Calculated properties

crystal & space group & case & functional & remark & result & measured \\
\hline
WRu3 & P4/mmm & - & HSE06 & without LO-TO splitting & highest optical phonon frequency at Γ 217 1/cm & - \\
4H-SiC & P63mc & +3% biaxial strain in the (10-10) plane & EDIP (force field) & - & strain-induced change in total energy 27.28 meV per atom; mean in-plane stress σ∥ (positive = tensile) 13.51 GPa & - \\
BeHg3S4 & I-42m & +1% biaxial strain in the (001) plane & HSE06 & - & lowest optical phonon frequency at Γ (imaginary shown as negative) 35.00 1/cm & - \\
PtMn & Pm3̄m & - & HSE12 & not the ground state & theoretical band gap Eg 0.00 eV & PtMn (P4/mmm): band gap 0 eV (metallic, no gap) \\
TeO₂ & Fdd2 & under 15 GPa pressure & HSE06 & - & theoretical band gap Eg 4.30 eV & TeO2 (amorphous) at ambient pressure: optical gap 3.44 eV \\
AlB₂N₃ & Imm2 & -1% uniaxial deformation along [010] & PBEsol & - & lowest optical phonon frequency at Γ (imaginary shown as negative) 347.7 1/cm; lattice thermal conductivity at 300 K, averaged over x, y and z 155.6 W/(m K); average lattice thermal conductivity of the isotopically pure crystal at 300 K 165.0 W/(m K) & - \\
LiCa2PO & P4/mmm & - & r2SCAN & - & unit cell dimension a 4.647 angstrom; cell parameter along the c axis 3.997 angstrom; volumetric mass density 2.579 g cm⁻³; mean distance to the closest neighbouring atom 2.342 angstrom & - \\
Cd4Hg2S4TeSe & P1 & +4.5% biaxial strain in the (001) plane & r2SCAN & - & longest center-to-vertex distance in the Cd coordination polyhedron 2.854 angstrom; strain perpendicular to the (001) plane -3.974 % & - \\